Computed values

With DFT-PBEsol, we obtain for CsOsF6 [R-3m] an atomic volume of 18.5 Å^3/atom.

Calculations on CoNi2Zn [P4mm] with DFT-r2SCAN yield an atomic volume of 11.2 Å^3/atom.

With DFT-r2SCAN, we obtain for Hg4Zn2S3Te3 [P3m1] (at 6 GPa) an atomic volume of 25.8 Å^3/atom.

Calculations on CsScSSe [R3m] with DFT-HSE06 yield an atomic volume of 27.5 Å^3/atom.

Calculations on SrCaMg4Al4N8 [P1] with SevenNet-0 (machine-learned potential) yield an atomic volume of 12.5 Å^3/atom.

Calculations on Rb4AuI2Cl [Imma] with DFT-PBEsol yield an atomic volume of 43.3 Å^3/atom.

Calculations on Ta2IrAl3 [P63/mmc] with mBEEF yield an atomic volume of 14.9 Å^3/atom.

Calculations on ZrC12 [Fm-3m] with HISS yield an atomic volume of 6.7 Å^3/atom.

Calculations on Sn2TiO4 [P42/mbc] with DFT-PBEsol yield an atomic volume of 15.2 Å^3/atom.

Calculations on CaCu2In [R-3m] with MACE-MPA-0 (machine-learned potential) yield an atomic volume of 21.4 Å^3/atom.

Calculations on Sn2Hg2SeTe3 [R-3m] with DFT-PBEsol yield an atomic volume of 27.7 Å^3/atom.

With PET-MAD-S 1.6+D3(BJ) (machine-learned potential), we obtain for Al4S4TeSe [Cm] an atomic volume of 22.3 Å^3/atom.

Calculations on Pd3Sn [Fm-3m] with DFT-r2SCAN yield an atomic volume of 16.2 Å^3/atom. As measured, Pd3Sn (Pm-3m) has a volume of 15.61 Å³/atom (diffraction).

Calculations on LiZrPtGa [F-43m] with DFT-r2SCAN yield an atomic volume of 15.7 Å^3/atom.

With DFT (LDA), we obtain for CsAsO2 [P3121] an atomic volume of 19.5 Å^3/atom.

Calculations on Pt3PdNi4 [P4mm] with PET-OMat-S (machine-learned potential) yield an atomic volume of 13.3 Å^3/atom.

With DFT-r2SCAN, we obtain for Ag2AuGaF6 [C2/m] an atomic volume of 14.0 Å^3/atom.

With DFT (LDA), we obtain for Y3Mg4Al2 [C2/m] an atomic volume of 22.9 Å^3/atom.

Calculations on Sc4P3S [Cmmm] (+0.8% biaxial strain in the (100) plane) with SevenNet-0 (machine-learned potential) yield an atomic volume of 18.8 Å^3/atom.

Calculations on Sc2AlSe [R3m] with PET-MAD-S 1.6 (machine-learned potential) yield an atomic volume of 21.5 Å^3/atom.

With SevenNet-l3i5 (machine-learned potential), we obtain for Ca2Ag7AuP4 [Pm] (+2.4% biaxial strain in the (001) plane) an atomic volume of 19.6 Å^3/atom.

With DFT-PBEsol, we obtain for AuAg4CuSn4 [Pm] (biaxially strained by +0.5% in the (100) plane) an atomic volume of 20.7 Å^3/atom.

With PET-OMat-S (machine-learned potential), we obtain for MnCoLi2 [P4/mmm] an atomic volume of 12.8 Å^3/atom.

With DFT-HSE06, we obtain for Sr3Al [P4/mmm] an atomic volume of 43.2 Å^3/atom.

With DFT-r2SCAN, we obtain for Hf2Ir2Co2InSn [P-4m2] an atomic volume of 16.7 Å^3/atom.

With DFT-PBEsol, we obtain for Mg2LaSmCu4 [P-6m2] (+0.5% uniaxial strain along [0001]) an atomic volume of 19.5 Å^3/atom.

Calculations on Rh2CoPtAl4 [R-3m] (-1% biaxial strain in the (0001) plane) with DFT-PBEsol yield an atomic volume of 12.9 Å^3/atom.

Calculations on CrCo2B4 [Immm] with TM yield an atomic volume of 7.5 Å^3/atom.

With rVV10, we obtain for C6H5ClN2O2 [Pc] (at 0.5 GPa) an atomic volume of 10.3 Å^3/atom. As measured, C6H5ClN2O2 (Pc) at ambient pressure has a volume of 11.31 Å³/atom (293 K, diffraction).

With HSE03, we obtain for Hf3V2In3 [Immm] an atomic volume of 19.5 Å^3/atom.

Calculations on C4Cl6Ge2O4Ru [P21/c] (at 3 GPa) with r2SCAN+rVV10 yield an atomic volume of 18.2 Å^3/atom. In the lab, C4Cl6Ge2O4Ru (P21/c) at ambient pressure shows a volume of 22.58 Å³/atom (diffraction).

With DFT-r2SCAN, we obtain for MgSnBi2 [P4/mmm] an atomic volume of 28.2 Å^3/atom.